First-principles data

Calculations on CdNi2Ba (space group R-3m, no. 166) with DFT (PBEsol) (remark: without LO-TO splitting) yield a highest phonon wavenumber at q = 0 (without LO–TO splitting) of 231 cm⁻¹. Calculations on AlIn2Cu3O6 (space group C2/m, no. 12) with DFT (PBEsol) (remark: without LO-TO splitting) yield a highest phonon wavenumber at q = 0 (without LO–TO splitting) of 690 cm⁻¹. With DFT (PBEsol), we obtain for Li2KCsSe2 (space group P4mm, no. 99) (remark: without LO-TO splitting) a highest phonon wavenumber at q = 0 (without LO–TO splitting) of 362 cm⁻¹. Calculations on InAg2NaCl6 (space group R3, no. 146) (-3% isotropic strain within the (0001) plane) with DFT (PBEsol) (remark: without LO-TO splitting) yield a highest phonon wavenumber at q = 0 (without LO–TO splitting) of 268 cm⁻¹. Calculations on Ga2Zn2O5 (space group R3m, no. 160) (+3% isotropic strain within the (10-10) plane) with hybrid DFT (HSE06) (remark: without LO-TO splitting) yield a highest phonon wavenumber at q = 0 (without LO–TO splitting) of 690 cm⁻¹. Calculations on SnSe2 (space group R-3m, no. 166) (at 6 GPa) with vdW-DF3-opt1 (remark: without LO-TO splitting) yield a highest phonon wavenumber at q = 0 (without LO–TO splitting) of 247 cm⁻¹. As measured, unstrained V2O5 (Pmmn) has a highest zone-centre phonon of 992 cm⁻¹ (Raman spectroscopy). With rVV10, we obtain for V2O5 (space group P-1, no. 2) (under uniaxial strain of +2% in the [100] direction, other dimensions fixed) (remark: without LO-TO splitting) a highest phonon wavenumber at q = 0 (without LO–TO splitting) of 983 cm⁻¹. With DFT-LDA, we obtain for SrCdNBr (space group R-3m) (remark: without LO-TO splitting) a highest phonon wavenumber at q = 0 (without LO–TO splitting) of 442 cm⁻¹. With PET-OMat-S (machine-learned potential), we obtain for Al4PtSi (space group P4/mmm, no. 123) (remark: without LO-TO splitting) a highest phonon wavenumber at q = 0 (without LO–TO splitting) of 314 cm⁻¹. Calculations on Mg3CdTe4 (space group R3m, no. 160) with DFT (PBEsol) (remark: without LO-TO splitting) yield a highest phonon wavenumber at q = 0 (without LO–TO splitting) of 273 cm⁻¹. Calculations on AlZn2LiO4 (space group I-42m, no. 121) with MACE-MPA-0 (machine-learned potential) (remark: without LO-TO splitting) yield a highest phonon wavenumber at q = 0 (without LO–TO splitting) of 664 cm⁻¹. With HISS, we obtain for Al6Zr2Y (space group P6/mmm, no. 191) (remark: without LO-TO splitting) a highest phonon wavenumber at q = 0 (without LO–TO splitting) of 441 cm⁻¹. Calculations on AgK2CsO2 (space group I4/mmm, no. 139) with DFT (r2SCAN) (remark: without LO-TO splitting) yield a highest phonon wavenumber at q = 0 (without LO–TO splitting) of 510 cm⁻¹. With DFT (PBEsol), we obtain for GaNb2AlSb2 (space group P-4m2, no. 115) (remark: without LO-TO splitting) a highest phonon wavenumber at q = 0 (without LO–TO splitting) of 301 cm⁻¹. With hybrid DFT (HSE06), we obtain for Ti2GeO (space group R-3m) (remark: without LO-TO splitting) a highest phonon wavenumber at q = 0 (without LO–TO splitting) of 501 cm⁻¹. Calculations on InAgPdCo (space group Pmmm, no. 47) (shear strain of +1.5% between the [001] and [010] directions) with DFT (PBEsol) (remark: doubtful: it relaxed to a cell whose proportions differ from the given one's by over 8%; without LO-TO splitting) yield a highest phonon wavenumber at q = 0 (without LO–TO splitting) of 212 cm⁻¹. With hybrid DFT (HSE06), we obtain for Ag4CaP2 (space group Cmmm, no. 65) (at 5 GPa) (remark: without LO-TO splitting) a highest phonon wavenumber at q = 0 (without LO–TO splitting) of 460 cm⁻¹. With hybrid DFT (HSE06), we obtain for TiCdCu2S4 (space group I-42m, no. 121) (remark: without LO-TO splitting) a highest phonon wavenumber at q = 0 (without LO–TO splitting) of 414 cm⁻¹. Calculations on LiK3O2 (space group Ibam, no. 72) with r2SCAN+D3(BJ) (remark: without LO-TO splitting) yield a highest phonon wavenumber at q = 0 (without LO–TO splitting) of 616 cm⁻¹. Calculations on PtMo (space group P4/mmm, no. 123) with hybrid DFT (HSE06) (remark: without LO-TO splitting) yield a highest phonon wavenumber at q = 0 (without LO–TO splitting) of 192 cm⁻¹. Calculations on Ni4PdLa (space group Cmmm, no. 65) with DFT (PBEsol) (remark: without LO-TO splitting) yield a highest phonon wavenumber at q = 0 (without LO–TO splitting) of 303 cm⁻¹. Calculations on In4GaP3As2 (space group R3m) (+3% uniaxial strain along [11-20]) with DFT (r2SCAN) (remark: without LO-TO splitting) yield a highest phonon wavenumber at q = 0 (without LO–TO splitting) of 332 cm⁻¹. With DFT (r2SCAN), we obtain for Cd7Se5Te2 (space group R3m, no. 160) (remark: without LO-TO splitting) a highest phonon wavenumber at q = 0 (without LO–TO splitting) of 197 cm⁻¹. Calculations on HfSrF6 (space group Fm-3m, no. 225) (using the CaHfF6 cell parameters) with DFT (r2SCAN) (remark: without LO-TO splitting) yield a highest phonon wavenumber at q = 0 (without LO–TO splitting) of 717 cm⁻¹. Calculations on La2Ge2Se (space group R-3m, no. 166) (shear strain of +2.25% between the [0001] and [11-20] directions) with hybrid DFT (HSE06) (remark: without LO-TO splitting) yield a highest phonon wavenumber at q = 0 (without LO–TO splitting) of 184 cm⁻¹. Calculations on InAg2MgBa (space group I-4m2, no. 119) with hybrid DFT (HSE06) (remark: without LO-TO splitting) yield a highest phonon wavenumber at q = 0 (without LO–TO splitting) of 177 cm⁻¹. Calculations on KScSe2 (space group R3m, no. 160) with DFT (r2SCAN) (remark: without LO-TO splitting) yield a highest phonon wavenumber at q = 0 (without LO–TO splitting) of 282 cm⁻¹. Calculations on WFr2OCl5 (space group I4mm, no. 107) (at 8 GPa) with DFT (PBEsol) (remark: without LO-TO splitting) yield a highest phonon wavenumber at q = 0 (without LO–TO splitting) of 934 cm⁻¹. With PET-MAD-S 1.6 (machine-learned potential), we obtain for Ag2ZnSiO4 (space group Pc) (remark: without LO-TO splitting) a highest phonon wavenumber at q = 0 (without LO–TO splitting) of 906 cm⁻¹. With MACE-MPA-0 (machine-learned potential), we obtain for ThLaN2I (space group P2_1/m, no. 11) (at 1 GPa) (remark: without LO-TO splitting) a highest phonon wavenumber at q = 0 (without LO–TO splitting) of 558 cm⁻¹. With r2SCAN+D3(BJ), we obtain for SnTiS2Se2 (space group P-3m1, no. 164) (remark: without LO-TO splitting) a highest phonon wavenumber at q = 0 (without LO–TO splitting) of 328 cm⁻¹. With rVV10, we obtain for TaSn2Se4Te2 (space group P3m1, no. 156) (remark: without LO-TO splitting) a highest phonon wavenumber at q = 0 (without LO–TO splitting) of 231 cm⁻¹.